Computed values

Compound, Space group, Case, Functional, Remark, Result, measured
ZrCu2Sn2, I4/mmm, -, WC, -, mean density of states in a window of roughly ±0.2 eV centred on E_F 0.420 states/eV per atom, -
LaYO₃, No. 164, 2.5 GPa, mBJ, -, computed minimum direct energy gap 5.115 eV, -
LuMoN3, Ama2, -, SCAN+rVV10, -, volume 13.9 Å3/atom, -
hexagonal Sb₂Te, -, "biaxially strained by +3% in the (0001) plane, cell otherwise fixed", rev-vdW-DF2, -, mean density of states in a window of roughly ±0.2 eV centred on E_F 0.054 states/eV per atom; energy difference ΔE with respect to the unstrained lattice 17.21 meV per atom; mean in-plane stress σ_∥ (positive = tensile) 2.747 GPa, -
Ba2SrAl2As4, C2/m, on the lattice of Ba2CaAl2As4, sX-LDA, -, computed E_gap 0.41 eV, -
Mg₃SnTe₄, No. 123, -, r²SCAN, -, mass per unit volume 5.202 g cm⁻³; mean nearest-neighbour (NN) spacing 2.966 Å; cell length a 4.308 Å; c 12.08 Å; average Te-site bond length (6 nearest neighbors) 3.037 Å, -
Sr₆SnPbNF, No. 216, -, GGA-PBEsol, -, ΔE_f -1.21 eV/atom, -
ordered Sr₀.₂₅Ca₀.₇₅AuSb, No. 42, -, HSE, doubtful: the cell and its end members may not have kept one structure, "E_mix (ref. SrAuSb and CaAuSb, both P-6m2) 4.590 meV per atom", -
Sr2AlAsO6, Fm-3m, -, GGA-PBEsol, -, Θ_D (elastic) 702.4 K, -
Ba2CaCl6, P-62m, -, r2SCAN+D3(BJ), -, ΔE_f -2.94 eV/atom, -
InAl₂PAs₂, No. 156, -, PET-OMAD-S (machine-learned potential), -, incompressibility 66 GPa, -
W₄TiN₅, No. 187, -, MACE-MPA-0 (machine-learned potential), -, volume 9.8 Å3/atom, -
TaIr₂, No. 10, -, HSEsol, -, computed E_gap 0.00 eV, -
LaAuGa₆, No. 123, 15 GPa, r2SCAN+SOC, -, volume 17.2 Å3/atom, -
Sr₂Cu₂In, No. 71, -, rev-vdW-DF2, -, volume 25.7 Å3/atom, -
ordered Mg₀.₅Zn₀.₅BeSeS, No. 3, -, PBEsol+U, -, volume 18.6 Å3/atom, -
SnGeSi, P3m1, -1% biaxial strain in the (0001) plane, GGA-PBEsol, without LO-TO splitting, ω_max(Γ) 450 cm⁻¹, -
ordered Zn₀.₅Cd₀.₅S₀.₂₅Se₀.₅Te₀.₂₅, No. 38, -, r²SCAN, -, "directional harmonic mean hole mass ⟨1/m_h*⟩⁻¹ 0.249 m_0; highest Γ-point phonon frequency of the simulation cell 253.2 cm⁻¹; E_mix (ref. Cd₄SSe₂Te and Zn₄SSe₂Te, both Amm2) 16.25 meV per atom", -
LiBeAs, No. 129, under biaxial strain of +1.5% in the (100) plane, r2SCAN+D3(BJ), -, volume 14.5 Å3/atom, unstrained LiBeAs (P4/nmm): volume 14.57 Å³/atom (diffraction)
MnRuCoAl, No. 216, -, GGA-PBEsol, -, mass per unit volume 8.325 g cm⁻³; mean nearest-neighbour (NN) spacing 2.502 Å; cell length a 5.779 Å; average Co-site bond length (8 nearest neighbors) 2.502 Å, -
MgSi₂, No. 166, -, r²SCAN, -, stiffness matrix element C13 32.68 GPa; stiffness matrix element C33 114.6 GPa; stiffness matrix element C44 28.57 GPa; Voigt-Reuss-Hill Poisson ratio ν_VRH 0.255; aggregate compressional wave velocity V_P 7.351 km/s; shear sound speed (polycrystalline) 4.218 km/s, -
ordered Hg₀.₄Zn₀.₆Se, No. 160, -, GW (G₀W₀@r2SCAN), -, computed E_gap 0.59 eV, -
CuAlCOCl4, P-1, -1% uniaxial strain along [100], r2SCAN+D3(BJ), -, energy difference ΔE with respect to the unstrained lattice 0.102 meV per atom; stress along the uniaxial loading direction (positive for tension) -0.186 GPa, -
LiYSe₂, No. 123, -, r²SCAN, -, ΔE_f -1.90 eV/atom, -
V₄MnOs₅, No. 38, -, GGA-PBEsol, -, "mean density of states in a window of roughly ±0.4 eV centred on E_F 0.901 states/eV per atom; polycrystalline shear modulus in the Voigt-Reuss-Hill approximation 135.6 GPa; modulus of elasticity (Hill average) 355.1 GPa; highest Γ-point phonon frequency of the simulation cell 309.3 cm⁻¹; E_mix (ref. V₂Mn₃ and V₂Os₃, both I4/mmm) -20.98 meV per atom; Voigt-Reuss-Hill Poisson ratio ν_VRH 0.310", -
GaAsO₃, No. 160, -, SevenNet-0+D3(BJ) (machine-learned potential), -, ΔE_f -1.51 eV/atom, -
ordered Mg₀.₅Hg₀.₅S, No. 115, -, PET-OMat-S (machine-learned potential), without LO-TO splitting, ω_max(Γ) 332 cm⁻¹, -
Nb₄CuSn, No. 97, -, SCAN, -, mean density of states in a window of roughly ±0.2 eV centred on E_F 0.769 states/eV per atom, -
TiAlB4, P6/mmm, 1 + 1 superlattice, GGA-PBEsol, -, volume 8.4 Å3/atom, -
CsNaZnS₂, No. 119, -, LDA+U, -, m_e* 0.24 m_0, -
Bi₂O₂S, No. 58, 4 GPa, r²SCAN, -, maximum first-shell bond length around sulfur 3.797 Å; volume change -5.700 %, -
Y4Au3Li, P4/mmm, -2.4% biaxial strain in the (001) plane, r²SCAN, -, lattice strain Δd/d_0 of the (001) planes 2.335 %, -